First-principles data

Al2Ga4As3Sb3 in P3m1, trigonal
functional: PBEsol
remark: without LO-TO splitting
highest Γ-point phonon frequency: 328 cm⁻¹

BaAg2Sn2 in I4/mmm, tetragonal
functional: r²SCAN
remark: without LO-TO splitting
highest Γ-point phonon frequency: 151 cm⁻¹

Cs2SrF4 in I4/mmm, tetragonal
functional: r2SCAN+D4
remark: without LO-TO splitting
highest Γ-point phonon frequency: 377 cm⁻¹

rock-salt CdS, +4.5% uniaxial strain along [001]
functional: vdW-DF-C09
remark: without LO-TO splitting
highest Γ-point phonon frequency: 171 cm⁻¹
observed: CdS (F-43m): highest zone-centre phonon 246 cm⁻¹ (film, 4.1 nm, 100 K, in situ resonant Raman)

Rb2ThCl4IBr in Cm, on the lattice of Cs2ThCl4IBr
functional: PBEsol
remark: without LO-TO splitting
highest Γ-point phonon frequency: 283 cm⁻¹

Cs2Li2SSe in P4mm, tetragonal
functional: PET-OMat-S (machine-learned potential)
remark: without LO-TO splitting
highest Γ-point phonon frequency: 344 cm⁻¹

Mn7Al2 in P-3m1
functional: PET-OMat-S (machine-learned potential)
remark: without LO-TO splitting
highest Γ-point phonon frequency: 392 cm⁻¹

CaLaSi2 in Cmcm, orthorhombic
functional: PBEsol
remark: without LO-TO splitting
highest Γ-point phonon frequency: 363 cm⁻¹